Calculated properties

Na<sub>4</sub>P<sub>2</sub>Se<sub>6</sub> (P1, No. 1)
functional: r²SCAN+rVV10
volume: 25 Å3/atom

Ni<sub>9</sub>CdInSnN<sub>3</sub> (Amm2, No. 38)
functional: DFT-r2SCAN
volume: 11 Å3/atom

Fe<sub>17</sub>V<sub>2</sub>O<sub>4</sub>(PO<sub>4</sub>)<sub>11</sub> (P1, No. 1)
functional: r²SCAN+U
volume: 12 Å3/atom

BiSc<sub>3</sub>(BO<sub>3</sub>)<sub>4</sub> (R-3, No. 148)
functional: DFT-r2SCAN
volume: 11 Å3/atom

MnRh<sub>2</sub>Ga<sub>3</sub> (P-3m1, No. 164)
functional: DFT-r2SCAN
volume: 14 Å3/atom

coesite (silica)
functional: DFT-r2SCAN
volume: 11 Å3/atom
experimental value: volume 12.71 Å³/atom (diffraction)

Mg<sub>7</sub>Nb<sub>18</sub>O<sub>36</sub> (P-3m1, No. 164)
functional: DFT-r2SCAN
volume: 12 Å3/atom

Cu<sub>11</sub>Mg<sub>2</sub>BeInSn<sub>5</sub>Te<sub>20</sub> (P1, No. 1)
functional: r²SCAN+rVV10
volume: 29 Å3/atom

LuGe<sub>2</sub> (Cmcm, No. 63)
functional: DFT-r2SCAN
volume: 20 Å3/atom

Ag<sub>2</sub>MgGeSe<sub>4</sub> (I-4, No. 82)
functional: r²SCAN+rVV10
volume: 25 Å3/atom

ScCu<sub>4</sub>Ga (F-43m, No. 216)
functional: DFT (LDA)
volume: 13 Å3/atom

ordered BaGe<sub>1.5</sub>Si<sub>0.5</sub> (Pnma, No. 62)
functional: r²SCAN+rVV10
volume: 30 Å3/atom

Na<sub>7</sub>TlCl<sub>8</sub> (P4/mmm, No. 123)
functional: r²SCAN+rVV10
volume: 23 Å3/atom

TlBa2F7 (P212121)
functional: DFT-r2SCAN
volume: 16 Å3/atom

CsNi<sub>12</sub>Ge<sub>4</sub>Te<sub>8</sub> (P-6m2, No. 187)
functional: r²SCAN+rVV10
volume: 24 Å3/atom

Zn3Al (P63/mmc)
functional: r²SCAN+rVV10
volume: 15 Å3/atom